Crystal & Symmetry & System & Method & Remark & Result & lab value \\
\hline
As1 Cd2 I1 & No. 156 & - & AM05 & - & Voigt–Reuss–Hill shear modulus 7.55 GPa; aggregate Young's modulus Y (VRH) 20.16 GPa; elastic modulus C$_{11}$ 58.96 GPa; elastic modulus C$_{12}$ 34.10 GPa; elastic modulus C$_{13}$ 6.23 GPa; elastic modulus C$_{33}$ 17.84 GPa & - \\
manganese metagermanate (MnGeO$_3$) & No. 161 & at 10 gigapascals & HSEsol & not the ground state & maximum atom-resolved spin moment 4.561 μ_B & MnGeO3 (orthopyroxene (enstatite type), Pbca) at ambient pressure: ordered moment = 4.04 μB (for Mn, 4.2 K, second Mn sublattice, neutron diffraction) \\
palladium diantimonide (PdSb$_2$) & No. 15 & - & r2SCAN & - & atomic volume 26.0 Å^3/atom & PdSb2 (Pa-3): volume = 22.51 Å³/atom (diffraction) \\
β-quartz silica & - & - & PBEsol & - & formation energy from the elements -2.71 eV per atom & SiO2 (cristobalite): formation enthalpy = -909.5 kJ/mol (298 K) \\
Co3 Rh1 Ru4 & No. 25 & - & PBEsol & doubtful & net spin moment 0.31 μB per atom & - \\
rhombohedral bismuth selenide & No. 166 & - & PBE+D3(BJ) & - & frequency of the lowest Γ-point optical mode (negative values denote imaginary frequencies) 43.06 cm-1 & - \\
Al1 Ni2 O4 & No. 227 & - & LDA & - & density of electronic states g(E) within roughly 0.4 eV on either side of the Fermi level 0.530 states/eV per atom; spin polarization ratio near the Fermi energy 66.36 %; maximum atom-resolved spin moment 1.145 μ_B & - \\
Hf1 O6 Sr2 Ti1 & No. 38 & (001) biaxial strain, ε$_∥$ = +1.5%, ε$_⊥$ = 0 & PBE & - & electron effective mass 2.93 m0 & - \\
Fe1 Ni1 O4 Zn1 & No. 74 & biaxially strained by +1% in the (100) plane & CHGNet 0.3.0 (machine-learned potential) & - & atomic volume 10.8 Å^3/atom & - \\
Ga1 In1 Sb2 & No. 156 & - & SevenNet-l3i5 (machine-learned potential) & - & atomic volume 33.2 Å^3/atom & - \\
Co1 Ge1 Ir1 Si1 & No. 4 & +2% uniaxial deformation along [001], cell otherwise fixed & LDA & doubtful: the average over energy may be far from the value at the Fermi level itself, and can even change the other way & density of electronic states g(E) within roughly 0.2 eV on either side of the Fermi level 0.377 states/eV per atom & - \\
palladium(II) bromide (PdBr$_2$) & No. 15 & +3.6% shear, axes [001] and [010] & GLLB-SC & - & hole effective mass (harmonic mean over directions) 1.695 m0 & - \\
L12 ScPt3 & Pm-3m & - & LDA & - & density of electronic states g(E) within roughly 0.2 eV on either side of the Fermi level 0.674 states/eV per atom; mean Fermi speed 3.940 10⁵ m/s & - \\
HZO (HfZrO$_4$) & No. 7 & using the HfTiO$_4$ cell parameters & PBE & doubtful & hole effective mass (harmonic mean over directions) 1.292 m0 & - \\
Bi2Te2S & R-3m & - & HSE06 & - & calculated minimum vertical band gap 0.436 eV & band gap = 0.22 eV (polycrystal, from the Seebeck coefficient against temperature) \\
Ga1 In5 S1 Se5 & No. 156 & - & PBEsol+D3 & doubtful: the gap is so narrow that the bands may be inverted & hole effective mass (harmonic mean over directions) 0.101 m0 & - \\
monoclinic Li$_2$MnO$_3$ & - & (001) biaxial strain, ε$_∥$ = +3%, ε$_⊥$ = 0 & vdW-DF & doubtful & electron effective mass 4.59 m0 & - \\
In3 N7 Sc4 & No. 12 & - & HSE06 & - & calculated band gap 2.57 eV & - \\
Ca2 Ni6 P5 & No. 139 & -1.5% [001] uniaxial strain & MACE-MPA-0 (machine-learned potential) & - & atomic volume 13.7 Å^3/atom & - \\
ScBi2FeO6 & R3 & +6.75% shear strain between [11-20] and [0001] & revPBE & not the ground state & maximum atom-resolved spin moment 3.953 μ_B & - \\
indium bismuthide (InBi) & No. 194 & - & PW91 & - & density of electronic states g(E) within roughly 0.2 eV on either side of the Fermi level 0.643 states/eV per atom & - \\
In2GaAlO6 & P-6m2 & +3.6% biaxial strain in the (0001) plane, other dimensions held & PBE0@PBE & - & calculated band gap 3.58 eV & - \\
Ge1 O8 Si2 Sn1 & No. 44 & (100) biaxial strain, ε$_∥$ = +2.4%, ε$_⊥$ = 0 & PBEsol & - & nearest-neighbor distance averaged over all atoms 1.836 angstrom; shortest center-to-vertex distance in the Ge coordination polyhedron 1.897 angstrom; distance from Ge to its farthest first-shell neighbor 1.968 angstrom & - \\
TaMoTe4 & - & sheet & r2SCAN+rVV10 & - & work function Φ 5.11 eV & - \\